First-principles data

Formula  Symmetry  System  Functional  Remark  Result  experiment
diamminenickel(II) iodide  C2  -  r2SCAN+rVV10  -  net moment 0.00 μB per atom  -
TiVMn  P4/nmm  -  DFT-r2SCAN  -  net moment 0.00 μB per atom  -
baddeleyite titanium dioxide  -  -  r2SCAN+rVV10  -  shear modulus 103 GPa; Young's modulus 265 GPa  TiO2 (rutile, P42/mnm): shear modulus = 113.1 GPa; TiO2 (tetragonal): Young's modulus = 287 GPa (293 K, polycrystal average from single-crystal data)
RaFeO₃  R3̄m  -  r2SCAN+U  -  energy of formation -2.11 eV per atom  -
CsCu2CrSe4  Ama2  -  DFT-r2SCAN  -  energy of formation -0.66 eV per atom  -
Tl₂MgNiF₆  P4/mmm  -  r2SCAN+U  -  volume 13.6 Å³ per atom  -
CsTlCl₄  I4₁/a  -  DFT-r2SCAN  -  density 3.59 g/cm³; energy above competing phases 22 meV/atom; cohesive energy 2.72 eV/atom  -
Sr₂Ni₃  P3̄m1  -  DFT-r2SCAN  the magnetic order is undecided  largest atomic moment 0.42 μB; magnetisation 0.06 T; size of the spin polarisation at Fermi level 35 %; lead of parallel spins over the best other order 3 meV per magnetic atom  -
Sr₂GaRuO₆  P4/mcc  -  DFT-r2SCAN  -  volume 11.9 Å³ per atom  -
Ca₂FeN₂  C2/m  -  DFT-r2SCAN  -  magnetisation 0.00 T  -
LiInHfO4  Imma  -  DFT-r2SCAN  -  energy of formation -2.66 eV per atom  -
PmAu₄Zn₂  I4/mmm  -  DFT-PBEsol  4f moments left out  net moment 0.00 μB per atom  -
HfRe2  P63/mmc  -  DFT-r2SCAN  -  density 17.83 g/cm³; energy above competing phases -127 meV/atom; cohesive energy 7.59 eV/atom; states at Fermi level 0.67 per eV per atom  -
BaLaHg₄  P6/mmm  -  DFT-r2SCAN  -  volume 29.4 Å³ per atom  -
Ruddlesden–Popper bilayer strontium ruthenate  I4/mmm  -  DFT-r2SCAN  -  volume 13.1 Å³ per atom  volume = 12.96 Å³/atom (diffraction)
MoSI  F-43m  -  r2SCAN+D4  -  density 6.01 g/cm³; energy above competing phases -20 meV/atom  -
BeSiO₃  I4̄2d  -  DFT-HSE06  -  net moment 0.00 μB per atom  -
Sr₂SiS₄  P2₁/m  -  DFT-r2SCAN  -  net moment 0.00 μB per atom  -
tetragonal MnV₂O₄  I4₁/a  u: 6.8, double counting: following, kelvin: 600  PBEsol+DMFT at 600 K with U = 6.8 eV, paramagnetic  -  paramagnet's gap by DMFT 1.0 eV; paramagnet's largest lasting local moment along one axis by DMFT 4.8 μB; largest instantaneous local moment along one axis by DMFT 4.84 μB  -
Ca(OH)2·H2O  Pm  -  r2SCAN+D3  -  net moment 0.00 μB per atom  -
Ca₂PCl  R3̄m  -  G₀W₀@r2SCAN, before the exciton  -  computed band gap by G0W0, before the exciton 2.96 eV  -
ScAl(BO₃)₂  R3̄  -  DFT-HSE06  -  computed band gap 6.44 eV  -
LiCo2FeS4  I-4  -  DFT-r2SCAN  -  density 3.45 g/cm³; energy above competing phases 14 meV/atom; cohesive energy 4.16 eV/atom  -
Ta8CoTe  Pmmn  -  r2SCAN+rVV10  -  density 14.72 g/cm³; energy above competing phases 170 meV/atom; cohesive energy 7.38 eV/atom; states at Fermi level 0.77 per eV per atom  -
PdBrCl  P1̄  -  DFT-r2SCAN  -  volume 27.3 Å³ per atom  -
RbTaS₃  P6₃mc  -  r2SCAN+rVV10  -  energy of formation -1.31 eV per atom  -
LuPt₃B₂  P6/mmm  -  DFT-r2SCAN  -  volume 13.9 Å³ per atom  -
SnTa2O6  C2/c  gap: G0W0, wavelength: 589, thickness: 500  G₀W₀@r2SCAN  -  computed band gap by G0W0 to which the spectrum is moved 3.71 eV  -
CsLiNpS₃  Cmcm  -  DFT-r2SCAN  -  bulk modulus 31 GPa  -
HgO  C2/c  -  r2SCAN+D4  -  net moment 0.00 μB per atom  -
KInSe2  I-42d  -  DFT-PBE  -  volume 34.5 Å³ per atom  KInSe2 (C2/c): volume = 31.17 Å³/atom (diffraction)
MgMnAs  P6̄2m  -  DFT-r2SCAN  -  largest atomic moment 3.63 μB; magnetisation 0.00 T; size of the spin polarisation at Fermi level 0.0 %; lead of parallel spins over the best other order -57.9 meV per magnetic atom  -